* B2NP (space group P3m1): PBEsol+D3(BJ) calculated energy gap 0.0 eV
* tetragonal CaO<sub>2</sub> (space group No. 139): r2SCAN (remark: doubtful) calculated energy gap 3.5 eV
* monoclinic ordered InSe<sub>0.5</sub>S<sub>0.5</sub> (space group No. 6): PBE+D3(BJ) calculated energy gap 0.5 eV
* perovskite BaZrS3 (space group Pnma): vdW-DF-cx calculated energy gap 0.7 eV [observed: band gap 1.92 eV (single crystal, 295 K, band-to-band photoluminescence)]
* hexagonal Zr<sub>3</sub>Si<sub>3</sub>N<sub>8</sub> (space group No. 174): HSE06 calculated energy gap 3.2 eV
* orthorhombic HfZrTaNb<sub>2</sub>N<sub>5</sub> (space group No. 44), strained +3.6% in shear between [001] and [100]: r2SCAN calculated energy gap 0.0 eV
* In2PAs (space group P-4m2): PBE0 calculated energy gap 1.6 eV
* RbKAl2F8 (space group Cmmm): PBEsol calculated energy gap 7.0 eV
* orthorhombic ordered Hf<sub>0.75</sub>Zr<sub>0.25</sub>O<sub>2</sub> (space group No. 38): GW (G0W0@PBE) calculated energy gap 6.1 eV
* rhombohedral ordered Mg<sub>0.5</sub>Hg<sub>0.5</sub>Se<sub>0.5</sub>Te<sub>0.5</sub> (space group No. 160): r2SCAN calculated energy gap 0.7 eV
* AgO4I (space group I-42m), +0.8% biaxial strain in the (001) plane: r2SCAN calculated energy gap 0.3 eV [observed: unstrained AgO4I (I41/a): optical gap 1.69 eV (powder, direct, UV-vis diffuse reflectance)]
* orthorhombic CuSbF<sub>4</sub> (space group No. 65), at 8 GPa: PBE+rVV10L calculated energy gap 0.0 eV
* LuTmIn2 (space group Fm-3m): LDA (VWN) calculated energy gap 0.0 eV
* cubic Ti<sub>3</sub>Sb, [001] axis strained by -2.4%, remaining dimensions unchanged: PBE calculated energy gap 0.0 eV [observed: unstrained Ti3Sb (Pm-3n): band gap 0 eV (a metal, no gap)]
* cubic K<sub>3</sub>AgO<sub>2</sub> (space group No. 224), at 4 GPa: HSE06@PBE calculated energy gap 1.5 eV
* orthorhombic ordered Ca<sub>0.5</sub>Sr<sub>0.5</sub>TiO<sub>3</sub> (space group No. 38): PBE calculated energy gap 2.1 eV